a tetragonal PtNi8(100) slab [No. 139] (15.0 Å film) was studied in DFT (PBEsol), where its specific surface energy equals 2.57 J m⁻².
Within r2SCAN meta-GGA, Si_P (site 1 of 5) in triclinic ordered Ta0.375Nb0.625P [No. 1] (1 in 16) is found to have an energy of substitution of 1.75 eV.
YbBr2 [Pbca] was studied in r2SCAN meta-GGA, where its volume equals 29.5 Å³ per atom. When YbBr2 (Pnnm) is measured, the volume is 33.46 Å³/atom (diffraction).
A neutral Rh vacancy in YRh4NiGa2 [P4/mmm] (32-atom cell, from the pure elements) was studied in r2SCAN meta-GGA, where its defect formation enthalpy ΔHf equals 1.25 eV.
MgIn2CuAl3Ge2 [Amm2] was studied in PET-OMat-S (machine-learned potential), where its transverse acoustic velocity vT in polycrystalline form equals 1.939 km/s and its Debye temperature from elastic constants equals 242.2 K.
a rhombohedral CrTiSiN(11-20) slab [No. 160] (8.7 Å film) was studied in GAM, where its average DOS within approximately ±0.2 eV of the Fermi level equals 0.575 states/eV per atom, its spin polarization near the Fermi level equals 14.37 % and its maximum atom-resolved spin moment equals 3.332 μ_B.
The (110) surface of YZr2Ga [Cmcm] (8.3 Å film) was studied in SCAN+rVV10, where its average DOS within approximately ±0.2 eV of the Fermi level equals 1.058 states/eV per atom.
Po_Te in a sheet of Ti2TeSe6 (1 in 5) was studied in HISS, where its calculated widest DOS gap near the Fermi level EF equals 1.282 eV and its calculated highest occupied to lowest unoccupied eigenvalue gap equals 1.282 eV.
Neutral Al_Ge in trigonal BaLaAl2Ge2 [No. 164] (54-atom cell, from the pure elements) was studied in PET-MAD-S 1.6 (machine-learned potential), where its defect formation enthalpy ΔHf equals 0.84 eV.
Within r²SCAN+rVV10, monoclinic Cu3Ga8Ge4 [No. 5] is found to have a heat of formation of 0.06 eV/atom.
A neutral Y vacancy (3-fold site) in Y3N2 [R-3m] (35-atom cell) was studied in HSE06 hybrid DFT, where its average DOS within approximately ±0.4 eV of the Fermi level equals 0.433 states/eV per atom.
Within PBEsol+DMFT, the (110) surface of MnFeAl2 [Cmcm] (12.2 Å film) is found to have a max. long-lived d moment (PM state) of 2.931 μ_B and a largest instantaneous d-shell magnetic moment of 3.199 μ_B.